Computed values

Crystal	Symmetry	Case	Functional	Result	measured
MgCuZn3	Cm	-	r2SCAN	formation energy -0.1 eV per atom	-
PrPtSn	#216	-	r2SCAN	density 9.59 g/cm³; energy above competing phases 122 meV/atom; states at Fermi level 1.62 per eV per atom	-
Li2Ni5MnO8	P4122	-	r2SCANh	formation energy -1.7 eV per atom	-
Ti3Mo13(0 0 1) surface	#38	alt. termination	r2SCAN	surface energy 2.9 J/m²	-
IrWO5	#47	-	r2SCAN+rVV10	formation energy -1.5 eV per atom	-
Cu3AlAs2	#122	-	r2SCAN+rVV10	calculated least direct gap 0.18 eV	-
ZnSn2Sb2	#74	-	r2SCAN+rVV10	density 5.70 g/cm³; energy above competing phases 30 meV/atom; cohesive energy 2.88 eV/atom; states at Fermi level 0.06 per eV per atom	-
Fe11O16	#166	-	r2SCAN+U	magnetic moment 0.5 μB per atom	-
1T-MoS2	#164	-	r2SCAN+rVV10	bulk modulus 52 GPa	MoS2 (P63/mmc): bulk modulus 53.4 GPa (powder, energy-dispersive synchrotron XRD in a diamond anvil cell)
Li2Cu2O3	C2	-	r2SCAN+U	magnetic moment 0.0 μB per atom	-
La2Ge2VN5	#19	-	r2SCAN	volume 15 Å³ per atom	-
CoGeMoSe6	#62	-	r2SCAN+rVV10	density 6.26 g/cm³; energy above competing phases 82 meV/atom; cohesive energy 3.86 eV/atom; states at Fermi level 0.29 per eV per atom	-
Ta2MoFe6	#166	-	PBEsol	bulk modulus 245 GPa	-
Sr2Ga3Si7	#12	non-spin-polarized	r2SCAN	calculated band gap 0.0 eV	-
AuCrF3	#123	-	r2SCAN+U	formation energy -1.8 eV per atom	-
GeSi2P4	#2	-	r2SCAN+rVV10	volume 17 Å³ per atom	-
YCoSi2	Cmcm	-	revTPSS	magnetic moment 0.0 μB per atom	-
AsTeCl	R3m	-	r2SCAN+rVV10	bulk modulus 31 GPa	-
Sr3Ca3Ti2Ge4O18	P1	(001) surface	r2SCAN	surface energy 1.2 J/m²	-
Fe2AlC	#194	-	r2SCAN	magnetic moment 0.0 μB per atom	-
CuRuO5	#10	-	r2SCAN+rVV10	volume 11 Å³ per atom	-
ordered Sc0.25Ga0.75N	#31	-	r2SCAN	formation energy -1.0 eV per atom	-
MnFe2Ru	#123	-	r2SCAN	magnetic moment 0.6 μB per atom	-
Li24Zr6O19(O2)5	#8	-	r2SCAN+rVV10	volume 9 Å³ per atom	-